Computed values

MnSi (space group Pm-3m) | rMS-RPBEl | volume: 10.7 Å³/atom; vs lab value: MnSi (P213): volume = 11.82 Å³/atom (diffraction)
Sn5Pb2Si3 (space group Imm2), +0.5% biaxial strain in the (001) plane | MACE-MPA-0 (machine-learned potential) (remark: doubtful: it relaxed to a cell whose proportions differ from the given one's by over 8%) | volume: 31.7 Å³/atom
SrSn₃Ti₄O₁₂ (space group Amm2) | DFT-r2SCAN | volume: 13.3 Å³/atom
IrCo₃Ni (space group Imm2), ε_biax = -2% in the (010) plane | DFT-r2SCAN | volume: 11.4 Å³/atom
La₃Al₁₅Ge₅O₃₇ (space group Cc) | r2SCAN+D3(BJ) (remark: doubtful: the cell isn't fully relaxed) | volume: 10.1 Å³/atom
ZrTaNb (space group P3m1), ε_biax = -1.2% in the (0001) plane | DFT-r2SCAN | volume: 19.3 Å³/atom
InAlSb2 (space group R3m) | DFT-PBEsol | volume: 31.9 Å³/atom
InAl₅P₃Sb₃ (space group P3m1), ε_biax = -0.8% in the (0001) plane | PET-OMat-S (machine-learned potential) | volume: 25.8 Å³/atom
Sb4GaAs5 (space group I-4) | DFT-r2SCAN | volume: 27.8 Å³/atom
Zr₃S₂Se₂Te₂ (space group P3̄m1), ε_biax = +1% in the (0001) plane | rev-vdW-DF2 | volume: 26.3 Å³/atom
delafossite LaCuO₂ (space group R3̄m), ε_biax = +1.6% in the (101̄0) plane | DFT-HSE06 | volume: 18.4 Å³/atom; vs lab value: unstrained LaCuO2 (R-3m): volume = 18.10 Å³/atom (diffraction)
HfV3C3Si (space group R3m) | DFT-r2SCAN | volume: 11.2 Å³/atom